First-principles data

fcc Ca by HSEsol → computed energy gap 0.00 eV; vs experiment: band gap 0 eV (a metal, no gap)
MoSiN2 in P3m1 by r²SCAN → computed energy gap 0.00 eV
NaZnCdGaO4 in I-4 by HSE → computed energy gap 2.82 eV
GaSiCN in P3m1 by M06-HF → computed energy gap 9.29 eV
B4P2AsSb in P-4m2, -3% uniaxial strain along [001] by HSE → computed energy gap 1.17 eV
Y4In3GaSe2 in Pm, +1.6% uniaxial strain along [010] by HSE → computed energy gap 0.00 eV
MgZn2Se2Te in Cm by HISS → computed energy gap 1.81 eV
Li2TlAsI6 in R-3 by evGW0@PBEsol → computed energy gap 3.04 eV
In3Al2N2P3 in R3m, -1.2% uniaxial strain along [1-100] by r²SCAN → computed energy gap 0.00 eV
PtCu4 in I4/m by HSE → computed energy gap 0.00 eV
InGaTe2S in Cm by rVV10 (remark: doubtful: the gap is so narrow that the bands may be crossed or inverted) → computed energy gap 0.03 eV
WFe3Si2 in P4/mmm by HSE → computed energy gap 0.00 eV